compound; symmetry; system; lab value; functional; remark; E_f [eV/atom]
AlGa2BP4; P3m1, #156; -; -; GGA-PBEsol; -; -0.25
PbZrO3; P4mm; -; -; PW91; doubtful: it includes the strain energy of another functional's geometry; -2.49
Ga3PAsSb; Imm2, #44; -; -; revPBE+D3(BJ); -; -0.20
InCuAgPt; Pmmm, #47; -; -; GGA-PBEsol; -; -0.17
SnTi2O6; C222, #21; -; -; GGA-PBE; -; -2.46
Te3MoO12; Im-3m; -; -; GGA-PBEsol; doubtful; -1.08
paraelectric lithium niobate; R-3c, #167; -; LiNbO3 (rhombohedral, R3c): formation enthalpy = -1342 kJ/mol (powder, 298 K, oxide melt solution calorimetry with thermochemical cycle); revPBE; -; -2.47
AsTe; P63/mmc, #194; input structure: wurtzite (B4); -; r²SCAN+D3(BJ); -; 0.36
TaPb2FeO6; Fm-3m, #225; -; -; GGA-PBE; not the ground state; -1.75
zirconia; I4/m, #87; -; ZrO2 (baddeleyite, P21/c): formation enthalpy = -1100.6 kJ/mol; GGA-PBE; doubtful: it includes the strain energy of another functional's geometry; -3.30
V2TiLiO6; Cm, #8; -; -; rev-vdW-DF2; doubtful: it includes the strain energy of another functional's geometry; -2.64
ordered Cs0.25Rb0.75Cl0.5Br0.5; I4/mmm, #139; -; -; LDA; -; -2.06
ordered PbZr0.5Ti0.5O3; Amm2, #38; -; -; GGA-PBE; -; -2.53
ordered GaTe0.25Se0.5S0.25; P3m1, #156; -; -; r²SCAN+D3(BJ); doubtful: it includes the strain energy of another functional's geometry; -0.62
AgCu2Sn; P-6m2; -; -; PET-OMat-S (machine-learned potential); -; 0.16
TiCsSSe; Pmm2, #25; -; -; GGA-PBEsol; doubtful: it includes the strain energy of another functional's geometry; -1.02
MoTaO4; P21/c, #14; -; -; LAK; doubtful: it includes the strain energy of another functional's geometry; -2.53
SnRbCsI6; P42/mmc, #131; -; -; MACE-MPA-0 (machine-learned potential); -; -1.07
magnesite (MgCO3); R-3c; -; formation enthalpy = -1112.9 kJ/mol (298 K); GGA-PBE; -; -2.07
Co2Li9Ca; P6/mmm, #191; -; -; PET-OMat-S (machine-learned potential); -; 0.22
V2Co; Fm-3m, #225; -; -; LDA; -; 0.35
yttrium(III) selenide; -; two-dimensional structure; -; SevenNet-l3i5 (machine-learned potential); -; -1.83
BAl3As4; Amm2, #38; -; -; LDA; doubtful: it includes the strain energy of another functional's geometry; -0.20
Zn2Cd3MgTe6; P3m1, #156; -; -; LDA; doubtful: it includes the strain energy of another functional's geometry; -0.42
Ge3SSeTe; Cm, #8; -; -; RPBE; doubtful: it includes the strain energy of another functional's geometry; -0.11
LiHF2; R-3m; -; formation enthalpy = -225.22 kcal/mol (298 K); RPBE; -; -2.34
yttrium niobate; P-4m2, #115; -; -; r²SCAN; -; -3.27
MoTiS4; -; two-dimensional structure; -; SevenNet-l3i5 (machine-learned potential); -; -1.00
CuCoSi2; Pmn21, #31; -; -; PET-OMat-S (machine-learned potential); doubtful: it relaxed to a cell whose proportions differ from the given one's by over 8%; -0.19
CoIrSi2; Pmn21, #31; -; -; r²SCAN; doubtful: it includes the strain energy of another functional's geometry; -0.56
HfTeSe; P3m1, #156; -; -; PBE+D3(BJ); -; -1.07
ordered In0.5Ga0.5Sb0.5As0.5; Cm, #8; -; -; revPBE+D3(BJ); -; -0.08